Computed values

ZnAs₂ (zinc diarsenide) (space group P2₁/c, No. 14), structure from r2SCAN relaxation by LC-ωPBE → calculated energy band gap 5.12 eV [observed: band gap 0.9 eV (298 K)]
calcium metagermanate perovskite (space group Pnma, No. 62) by PET-OMat, Reuss's bound at 300 K, on a structure that the potential relaxed and DFT didn't → B0 154 GPa [observed: bulk modulus 194.6 GPa (ultrasonic interferometry with synchrotron X-rays)]
CdCs₂Ge₃S₈ (space group P2₁2₁2₁, No. 19) by r2SCAN → lattice parameter along the a axis 7.504 Å, b lattice parameter 12.984 Å, c lattice constant 17.238 Å [observed: a = 7.419, b = 12.51, c = 17.084 Å (293 K, diffraction, on the paper's own axes)]
rock-salt SrS (space group Fm-3m) by r2SCAN → zone-center transverse-optic mode frequency ωTO 184 cm⁻¹ [observed: zone-centre TO phonon 185 cm⁻¹]